Computed values

PbZnS₂ [P4̄m2]; GGA-PBEsol; mean electron effective mass: 0.34 m_e
WVC [I4̄m2]; DFT-LDA; theoretical band gap: 0.00 eV
CaSnN₂ [R3̄m]; PET-MAD-S 1.6 (machine-learned potential) (remark: doubtful: the cell is unstable against strain in DFT); elastic constant C11: 93.92 GPa; elastic constant C12: 29.55 GPa; elastic constant C13: 40.79 GPa; elastic constant C33: 215.0 GPa; elastic constant C44: -15.31 GPa
wurtzite beryllium monosulfide; LDA (VWN); hole mass (harmonic mean over directions): 0.572 m_e
NaN3 [R-3m], at 7.5 GPa; r²SCAN; volume: 11.9 Å³/atom
WC-type tantalum(IV) carbide [P6̄m2]; DFT-LDA; formation energy: -0.26 eV/atom; vs experiment: TaC (Fm-3m): formation enthalpy = -34.6 kcal/mol (298 K)
B₂NP [P4̄m2]; GFN1-xTB (tight binding); hole mass (harmonic mean over directions): 0.441 m_e; shear modulus (Hill average): 191.6 GPa; Young's modulus (Hill average): 454.6 GPa; elastic constant C11: 524.6 GPa; elastic constant C12: 59.19 GPa
YPtSb [F-43m], at 1.5 GPa; HSE06@PBE; theoretical band gap: 0.76 eV; vs experiment: YPtSb (F-43m) at ambient pressure: band gap = 0.16 eV (high-temperature resistivity)
ordered Ta₀.₇₅Nb₀.₂₅ [Fm3̄m]; GGA-PBE; volume: 18.2 Å³/atom
Y2C [R-3m]; r²SCAN; density of states within about 0.2 eV of the Fermi level: 0.772 states/eV per atom; mean Fermi velocity: 2.292 10⁵ m/s; Drude plasma energy (mean over directions): 2.311 eV; Drude plasma energy (in the basal plane): 2.646 eV; Drude plasma energy (along c): 1.421 eV; resistivity times mean free path, ρλ (mean over directions): 21.18 10⁻¹⁶ Ω m²
rutile-type silicon(IV) oxide, at 4 GPa; GGA-PBE; mean electron effective mass: 0.47 m_e; vs experiment: SiO2 (amorphous): electron mass = 0.5 m_e (film, tunnelling effective mass, thermally grown thin oxide, Fowler-Nordheim tunnelling)
ordered Zn₀.₂₅Hg₀.₇₅Se [P4̄3m]; PET-OMAD-S (machine-learned potential); bulk modulus: 54 GPa
alpha-ditantalum carbide [P3̄m1], -1.2% biaxial strain in the (0001) plane; GGA-PBEsol; theoretical band gap: 0.00 eV; vs experiment: unstrained Ta2C (P-3m1): band gap = 0 eV (a metal, no gap)
rock-salt yttrium monoantimonide [Fm3̄m]; r²SCAN; density of states within about 0.2 eV of the Fermi level: 0.110 states/eV per atom; Drude plasma energy (mean over directions): 2.111 eV; resistivity times mean free path, ρλ (mean over directions): 77.38 10⁻¹⁶ Ω m²
marcasite-type iron diselenide; WC; theoretical band gap: 0.36 eV; vs experiment: band gap = 0.9 eV
ordered PbS₀.₅Se₀.₅ [P3m1]; HSE; theoretical band gap: 0.69 eV; vs experiment: PbS0.5Se0.5 (alloy, Fm-3m): band gap = 0.33 eV (300 K)